Simulation summary

r²SCAN gives Ag2 S4 Si1 Zn1 (No. 31) (+1% biaxial strain in the (001) plane) a volume of 21.0 Å³/atom.

vdW-DF3-opt1 gives Bi1 F6 Hg1 Li1 (No. 143) a volume of 12.2 Å³/atom.

GGA-PBEsol predicts that BeAl2Te3Se (P1) has a volume of 26.6 Å³/atom.

GGA-PBEsol predicts that Cd1 Se1 Te2 Zn2 (No. 3) has a volume of 25.0 Å³/atom.

HSE predicts that B1 Nb2 (No. 160) has a volume of 14.1 Å³/atom.

r²SCAN+D4 predicts that Ca1 H5 K1 Na2 (No. 71) has a volume of 17.0 Å³/atom.

HSE gives CaMgIn2 (Fm-3m) a volume of 25.5 Å³/atom.

DFT-LDA gives Al4 Sr1 Zn3 (No. 123) a volume of 18.3 Å³/atom.

r²SCAN+SOC predicts that Al1 As1 Ga2 Te3 (No. 8) has a volume of 29.0 Å³/atom.

In experiments on NiSnF6 (R-3) at ambient pressure, the volume is 13.18 Å³/atom (diffraction). GGA-PBEsol predicts that NiSnF6 (R-3) (at 10 GPa) has a volume of 10.9 Å³/atom.

optB86b-vdW predicts that Ge5SSeTe3 (Cm) has a volume of 25.2 Å³/atom.

rVV10 gives Hg3As2Cl2 (P-1) a volume of 29.6 Å³/atom.

HSE gives Au1 Li1 Si2 Sr1 (No. 119) a volume of 19.4 Å³/atom.

GFN1-xTB (tight binding) predicts that C3 Ge2 Si3 (No. 156) has a volume of 14.0 Å³/atom.

As measured, LaNbO4 (C2/c) has a volume of 13.85 Å³/atom (diffraction). GGA-PBEsol predicts that LaNbO4 (I41/a) has a volume of 13.8 Å³/atom.

rVV10 gives Sc2SnSi3O11 (P1) a volume of 14.7 Å³/atom.

HSE predicts that Ag1 Sc1 Y2 (No. 123) has a volume of 27.0 Å³/atom.

Measurements on Ti3O (P-31c) find a volume of 13.72 Å³/atom (diffraction). r²SCAN gives Ti3O (R-3c) a volume of 13.6 Å³/atom.

vdW-DF-cx gives Ir2 Ni1 Pt1 (No. 119) (-0.75% biaxial strain in the (001) plane) a volume of 13.5 Å³/atom.

rVV10 gives Nb3VO10 (Pm) a volume of 13.9 Å³/atom.

r²SCAN gives Cu2 Ge1 S1 Te3 Zn1 (No. 8) (+2.4% uniaxial strain along [010]) a volume of 25.1 Å³/atom.

DFT-LDA gives antiferroelectric sodium cyanide (No. 59) a volume of 14.3 Å³/atom.

GGA-PBEsol predicts that Ir4 P4 S1 Te3 (No. 146) (-1.5% biaxial strain in the (0001) plane) has a volume of 17.2 Å³/atom.

Experimentally, unstrained Ge (Fd-3m) has a volume of 22.64 Å³/atom (298 K, diffraction). SG4 gives 4H-germanium (-2.4% uniaxial strain along [11-20]) a volume of 22.3 Å³/atom.

In the lab, Lu2Si2O7 (C2/m) shows a volume of 12.51 Å³/atom (293 K, diffraction). SevenNet-l3i5 (machine-learned potential) predicts that β-lutetium disilicate has a volume of 12.7 Å³/atom.

Measurements on unstrained La2CuO4 (Cmce) find a volume of 13.58 Å³/atom (diffraction). HSE gives T′-La2CuO4 (I4/mmm) (-1.5% biaxial strain in the (100) plane) a volume of 14.1 Å³/atom.

r²SCAN predicts that Ag1 H1 Rb2 Te1 (No. 123) has a volume of 30.1 Å³/atom.

r²SCAN+D3(BJ)-ATM gives Ti1 Zn5 (No. 10) a volume of 14.2 Å³/atom.

r²SCAN gives InCoF6 (R-3) a volume of 13.1 Å³/atom.

GGA-PBEsol gives SrMgPCl (P3m1) a volume of 26.2 Å³/atom.

r²SCAN-L predicts that Ir2Au (Fd-3m) has a volume of 16.9 Å³/atom.

SCAN+rVV10 predicts that Al2 As2 B1 P1 (No. 156) (at 3 GPa) has a volume of 18.4 Å³/atom.